DFT results

| Compound | Symmetry | Case | observed | Functional | Remark | Top optical phonon [cm-1] |
|---|---|---|---|---|---|---|
| α′-Ag3In | Pm-3m | +3.38% shear strain between [001] and [110] | - | DFT (PBEsol) | without LO-TO splitting | 161 |
| Mn3Si | Pm-3n | - | - | HSE06 hybrid DFT | doubtful; without LO-TO splitting | 378 |
| monoclinic In5P2As2Sb | #8 | - | - | r2SCAN meta-GGA | without LO-TO splitting | 313 |
| MgAu2F8 | C2/m | -4.5% biaxial strain in the (001) plane | - | r2SCAN+D3(BJ) | without LO-TO splitting | 681 |
| monoclinic Cu2Ga2STe3 | #5 | +1% biaxial strain in the (001) plane | - | r2SCAN meta-GGA | without LO-TO splitting | 293 |
| zinc-blende beryllium telluride | - | - | BeTe (F-43m): highest zone-centre phonon = 461 cm⁻¹ (film, Raman scattering) | DFT-LDA | without LO-TO splitting | 488 |
| tetragonal Ti2Rh | #139 | +1% biaxial strain in the (100) plane | - | optB88-vdW | without LO-TO splitting | 327 |
| tetragonal WRh4 | #139 | - | - | r2SCAN meta-GGA | without LO-TO splitting | 237 |